DFT results

niobium tetrafluoride (NbF₄) in I4/mmm, No. 139 by rVV10 => atomic volume 13.4 Å3/atom
A15 niobium-tin in Pm-3n, No. 223, ε = +2% along [111], all other strain components zero by v2-sregTM => DOS within ~0.2 eV of EF 1.437 states/eV per atom
ruthenium dinitride (RuN₂) in Pnnm, No. 58 by PBEsol+SOC => DOS within ~0.2 eV of EF 0.406 states/eV per atom
Mg₂ZnCdO₄ in I-4, No. 82 by r²SCAN => computed minimum direct band gap 2.033 eV
Pt₃CuAl₂ in P4/mmm, No. 123, with the lattice vectors of Rh₃CuAl₂ by PBEsol => c-axis resistivity–mean free path product 9.546 10⁻¹⁶ Ω m²
LuTaSe₄ in P2/c, No. 13 by PBEsol => isotropic aggregate VS 1.528 km/s, elastic-constant Debye temperature TD 179.0 K
Hf6Ag5Au in Cmm2 by N12 => DOS within ~0.4 eV of EF 0.505 states/eV per atom
Ta₄ZrNbW₂Co₄ in Amm2, No. 38, ε_biax = +0.75% in the (001) plane by PBEsol (remark: without LO-TO splitting) => top zone-centre optical mode 327 1/cm
Ga₅P₃As₂ in R3m, No. 160 by r²SCAN => atomic volume 21.2 Å3/atom
half-Heusler ScPtSb by optB88-vdW => average electron effective mass 0.13 mₑ
Ta₃Ni in Pm-3n, No. 223 by HSE06 => computed Eg 0.00 eV
Ba₂Mg₃Al in R-3m, No. 166 by SevenNet-0 (machine-learned potential) => formation enthalpy -0.12 eV per atom
Co₂FeSi in Fm-3m, No. 225, -2.4% [001] uniaxial strain by HSE06 => DOS within ~0.2 eV of EF 0.114 states/eV per atom, spin polarisation in the vicinity of the Fermi level 100 %, largest atomic spin magnetic moment 3.306 μ_B, E_strained − E_unstrained 5.541 meV per atom, stress along the uniaxial loading direction (positive for tension) -6.354 GPa [expt.: unstrained Co2FeSi (L2_1 full Heusler, Fm-3m): ordered moment 2.6 μB (for Fe, 300 K, XMCD at L2)]
RuPdGa₂ in P4/mmm, No. 123 by PBEsol => atomic volume 13.7 Å3/atom
Au₅Ni in P4/mmm, No. 123 by PET-OMat-S (machine-learned potential) => elastic modulus C44 25.97 GPa, ν_VRH 0.441, isotropic aggregate VP 3.091 km/s, isotropic aggregate VS 1.004 km/s, elastic-constant Debye temperature TD 133.2 K
BaPdSb in P-6m2, No. 187, with the lattice vectors of BaPdAs by AM05 => DOS within ~0.2 eV of EF 0.594 states/eV per atom, average band velocity magnitude at EF 4.787 10⁵ m/s
In₃Sn in Pm-3m, No. 221 by HISS => atomic volume 26.8 Å3/atom
W₃NbC₂N₂ in Pmm2, No. 25 by r²SCAN => total EPC strength λ 0.467, mean free path of electrons at 300 K 7.412 nm
Sc₂BiAsO₆ in R3m, No. 160 by r²SCAN => softest optical mode frequency at q = 0 (negative if unstable) 57.50 1/cm, mean high-frequency relative permittivity 4.183, orientationally averaged refractive index in the long-wavelength limit 2.045
Ga2O3 in Ia-3, at 4.5 GPa by r²SCAN => atomic volume 9.7 Å3/atom [expt.: Ga2O3 (C2/m) at ambient pressure: volume 10.44 Å³/atom (273 K, diffraction)]
LaY₃Pd₄O₁₀ in Pm, No. 6, biaxially strained by +2.4% in the (001) plane, cell otherwise fixed by PBEsol (remark: doubtful) => static εr 22.3
BaAu2GaGe in I-4m2, -1.5% biaxial strain in the (110) plane by rev-vdW-DF2 => atomic volume 23.4 Å3/atom
Ni₂In₂SnSb in P-4m2, No. 115, with the lattice vectors of Au₂In₂SnSb by HISS => computed Eg 0.00 eV
CdZn₅S₃Te₃ in P3m1, No. 156 by PBEsol => formation enthalpy -0.49 eV per atom
NbWSSe₃ in P3m1, No. 156, ε_biax = -0.8% in the (0001) plane by r²SCAN+D3(BJ) => cell length a 3.321 Å, lattice constant c 12.78 Å, density 7.425 g/cm³, average nearest-neighbour interatomic distance 2.514 Å, shortest bond length from Nb to its first coordination sphere 2.452 Å, maximum first-shell bond length around niobium 2.583 Å
RbIn₂ClBr₂ in I4/mmm, No. 139, with the lattice vectors of KIn₂ClBr₂ by evGW@r²SCAN => computed minimum direct band gap 2.967 eV
Ca₂SnS₄ in Pbam, No. 55 by PBEsol => atomic volume 22.2 Å3/atom
Hf4GeC2S in P-6m2 by r²SCAN+rVV10 => DOS within ~0.2 eV of EF 0.332 states/eV per atom
KNa2Sb in R3m by PBEsol (remark: without LO-TO splitting) => top zone-centre optical mode 195 1/cm
Mg₂Mn₂SeTe₃ in P-4m2, No. 115 by optB88-vdW+SOC (remark: not the ground state) => largest atomic spin magnetic moment 4.306 μ_B, largest magnitude of the atomic orbital moment μL 0.022 μ_B
Mg2NbO3 in C2/m by PBEsol => ⟨d⟩ from the Nb site to its 6 NNs 2.278 Å
LaY₂Cd in Pmm2, No. 25 by HSE06 => computed Eg 0.00 eV